First-principles data

NaRbTe (F-43m) by PET-OMAD-S (machine-learned potential) -> bulk modulus K 15 GPa
LaNiZnGa2 (I-4m2) by OFR2 -> computed E_g 0.00 eV
GeTe2 (P4_12_12) by r2SCAN+rVV10 -> computed E_g 0.49 eV [observed: GeTe2 (amorphous): optical gap 0.85 eV (film, as-deposited, 100 nm thick, Tauc plot)]
SnPbAuI7 (P1) by PBEsol (remark: doubtful) -> average high-frequency dielectric constant 9.562, isotropically averaged refractive index n(λ → ∞) 3.092
Ti3Sn (Pm-3m), +0.5% uniaxial strain along [111] by r2SCAN (remark: doubtful) -> Fermi-surface average of v_F 1.888 10⁵ m/s
CS2 (Cmce), at 1.5 GPa by B3PW91 -> computed E_g 3.98 eV
MgMoN2 (P6_3/mmc), under biaxial strain of +3% in the (10-10) plane by vdW-DF3-opt1 -> strain energy E_s 28.45 meV per atom, ⟨σ_∥⟩ (tension positive) 15.19 GPa
In3BP4 (Pmm2) by r2SCAN -> lowest optical-branch frequency at the BZ center (negative for an imaginary mode) 60.27 cm⁻¹
Li2MgCdAs2 (P-4m2) by PBEsol (remark: without LO-TO splitting) -> highest optical phonon frequency at Γ 366 cm⁻¹
ε-FeSi (P2_13) by PET-OMAD-S (machine-learned potential) -> bulk modulus K 214 GPa [observed: bulk modulus 176 GPa (B20, single crystal, single-crystal X-ray diffraction)]
InAlTe3 (R32) by PBEsol -> average volume per atom 29.1 A^3/atom
Cs5AuI4 (I4/mmm) by PBEsol (remark: without LO-TO splitting) -> highest optical phonon frequency at Γ 75 cm⁻¹